Computed values

Si5Ge3Sn2 [R3m], under 2 GPa
functional: DFT (r2SCAN)
remark: without LO-TO splitting
highest-frequency Γ mode without LO–TO splitting: 491 cm^-1

Al2CdS4 [R-3m], with the lattice vectors of MgAl2S4
functional: HSE06+D3(BJ)
remark: without LO-TO splitting
highest-frequency Γ mode without LO–TO splitting: 621 cm^-1
measured: unstrained Al2CdS4 (I-4): highest zone-centre phonon 449 cm⁻¹ (single crystal, Raman scattering)

GaIn4AsSb4 [Imm2], (001) biaxial strain, ε = +1.2%
functional: DFT-PBEsol
remark: without LO-TO splitting
highest-frequency Γ mode without LO–TO splitting: 201 cm^-1

Zr4CN3 [R-3m], under 3 GPa
functional: PET-MAD-S 1.6 (machine-learned potential)
remark: without LO-TO splitting
highest-frequency Γ mode without LO–TO splitting: 571 cm^-1

gamma-TiAl [P4/mmm]
functional: SevenNet-0 (machine-learned potential)
remark: without LO-TO splitting
highest-frequency Γ mode without LO–TO splitting: 256 cm^-1

Li2Ta3 [I4/mmm]
functional: HISS
remark: without LO-TO splitting
highest-frequency Γ mode without LO–TO splitting: 416 cm^-1

SnGeSe4 [C2], uniaxial strain ε = -2% along [100]
functional: DFT-PBEsol
remark: without LO-TO splitting
highest-frequency Γ mode without LO–TO splitting: 277 cm^-1

ZrFe4Pd [F-43m]
functional: EAM (force field)
remark: without LO-TO splitting
highest-frequency Γ mode without LO–TO splitting: 433 cm^-1

Ca2PdAu [Fm-3m], +1% biaxial strain in the (110) plane, other dimensions held
functional: PET-OMat-S (machine-learned potential)
remark: without LO-TO splitting
highest-frequency Γ mode without LO–TO splitting: 198 cm^-1

In2Al5As4Bi3 [R3m], with the lattice vectors of In2Al5As4Sb3
functional: DFT-PBEsol
remark: without LO-TO splitting
highest-frequency Γ mode without LO–TO splitting: 369 cm^-1

Al3B3As4Sb2 [P3m1]
functional: SG4
remark: without LO-TO splitting
highest-frequency Γ mode without LO–TO splitting: 617 cm^-1

K2PtCl6-type TiRb2Cl6
functional: DFT-PBEsol
remark: without LO-TO splitting
highest-frequency Γ mode without LO–TO splitting: 328 cm^-1

In4PBi3 [P-43m]
functional: optB88-vdW
remark: without LO-TO splitting
highest-frequency Γ mode without LO–TO splitting: 243 cm^-1

NiCo2Ti [P4/mmm]
functional: DFT-PBEsol
remark: without LO-TO splitting
highest-frequency Γ mode without LO–TO splitting: 287 cm^-1

B2NP [P-4m2], +1.6% biaxial strain in the (001) plane
functional: DFT-PBEsol
remark: without LO-TO splitting
highest-frequency Γ mode without LO–TO splitting: 892 cm^-1

AgIn2Sc3Se8 [R3m]
functional: MACE-MPA-0 (machine-learned potential)
remark: without LO-TO splitting
highest-frequency Γ mode without LO–TO splitting: 256 cm^-1